Simulation summary

* ScICl (P1, #1), (001)-plane biaxial strain: +1.5%, cell clamped out of plane: DFT-LDA (remark: doubtful: the average over energy may be far from the value at the Fermi level itself, and can even change the other way) DOS within ~0.4 eV of E_F 0.730 states/eV per atom
* HfZrGa2 (C2): PET-MAD-S 1.6 (machine-learned potential) K_0 114 GPa
* Y3MgLi2S6 (C2/m, #12): vdW-DF-cx ΔH_f -2.1 eV/atom
* CaAu5Si2 (Immm), -0.5% uniaxial strain along [010]: rMS-RPBEl DOS within ~0.2 eV of E_F 0.308 states/eV per atom
* Sn4Ni3 (C2/m, #12), -1.2% strain applied along the [100] axis: SG4 (remark: doubtful: the average over energy may be far from the value at the Fermi level itself, and can even change the other way) DOS within ~0.2 eV of E_F 0.409 states/eV per atom
* Mn3B (I-42m, #121): r²SCAN volume per atom 9 Å³ per atom
* Ni7Rh2 (Fmmm, #69): r²SCAN DOS within ~0.2 eV of E_F 1.035 states/eV per atom, spin polarisation near the Fermi level -66.46 %, Voigt–Reuss–Hill shear modulus 108.5 GPa, Young's modulus E in the Hill approximation 280.4 GPa, maximum spin magnetic moment on a single atom 0.893 μ_B, Poisson's ratio (Voigt–Reuss–Hill average) 0.291
* VNbHf2N4 (P-1, #2), ordering with P-1 symmetry, 60% of pairs unlike: HSEsol DOS within ~0.4 eV of E_F 0.128 states/eV per atom
* MgTiGe2O7 (C2): r²SCAN computed energy gap 3.9 eV
* Ti2NbSe3Te3 (P3m1): r²SCAN+rVV10 DOS within ~0.2 eV of E_F 0.518 states/eV per atom
* ordered MnTa0.5Nb0.5O4 (P2, #3): HSE maximum spin magnetic moment on a single atom 3.753 μ_B
* Ni4Pt (I4/mmm, #139), ferromagnetically ordered: GGA-PBEsol cell parameter a 2.591 Å, c lattice constant 17.05 Å, D_calc 12.47 g/cm3, mean NN distance 2.466 Å
* Fe4WTa5 (P4/mmm, #123), at 3 GPa: HSE DOS within ~0.2 eV of E_F 0.517 states/eV per atom, spin polarisation near the Fermi level 29.39 %, maximum spin magnetic moment on a single atom 2.553 μ_B
* ScNaTe2 (R-3m, #166): PET-OMat-S (machine-learned potential) K_0 32 GPa
* Sr4AsBr5 (C2/m, #12): r²SCAN mean bond length between the As site and its 6 nearest neighbours 3.082 Å
* PbAs (C2/m, #12): rev-vdW-DF2 volume per atom 30 Å³ per atom
* HgAg2GeO4 (Aem2, #39): GGA-PBEsol volume per atom 15 Å³ per atom
* NbTiZr4N6 (Amm2, #38): GGA-PBEsol ΔH_f -1.8 eV/atom
* AgCl (R3m, #160): MACE-MPA-0 (machine-learned potential) volume per atom 28 Å³ per atom; vs measured: AgCl (Fm-3m): volume 21.33 Å³/atom (diffraction)
* CuCdGe2P3As (P1, #1): GGA-PBEsol R(589 nm) 36.74 %, refractive index at a wavelength of 589 nm 3.478, k at 589 nm 1.393, refractive index at a wavelength of 193 nm 1.420, k at 193 nm 2.429
* Co5NbTi4 (P4/mmm, #123), biaxial ε_∥ = -1.6%, (100) plane: rMS-RPBEl (remark: doubtful) total magnetic moment per atom 0.4 μ_B/atom
* In2NP (P3m1, #156), ordering with P3m1 symmetry, 50% of pairs unlike: r²SCAN cell parameter a 3.840 Å, c lattice constant 12.77 Å, D_calc 5.592 g/cm3, mean NN distance 2.275 Å
* VAuO3 (R-3, #148): HSE volume per atom 12 Å³ per atom
* 1T-TaS2: RPA@r²SCAN ΔH_f -1.2 eV/atom; vs measured: TaS2 (phase not stated): formation enthalpy -354 kJ/mol (298.15 K)
* ZrTiO4 (P2/c), -2% biaxial strain in the (010) plane: r²SCAN electron effective mass 2.21 m0
* La2GaAl2Sn (P-6m2): HSEsol computed energy gap 0.0 eV
* AlSc4Mg3 (P4/mmm, #123): r²SCAN elastic tensor component C33 72.29 GPa, elastic tensor component C44 69.17 GPa, Poisson's ratio (Voigt–Reuss–Hill average) 0.238, isotropic aggregate V_P 6.379 km s⁻¹, speed of sound (shear waves, polycrystal) 3.742 km s⁻¹, θ_D from elastic constants 439.7 K
* C4H6Cl10Ge4 (P-1, #2): MS0 computed minimum direct band gap 4.670 eV
* Al6TiNi3Pt2 (Amm2, #38): rev-vdW-DF2 computed energy gap 0.0 eV
* VTiNa4F10 (C2/m, #12): MACE-MPA-0 (machine-learned potential) K_0 36 GPa
* CaC4O4 (I41/amd, #141): HSE ΔH_f -1.2 eV/atom
* AuVZr2 (P4/mmm, #123): DFT-LDA DOS within ~0.2 eV of E_F 1.196 states/eV per atom, ⟨v_F⟩ 2.888 10⁵ m/s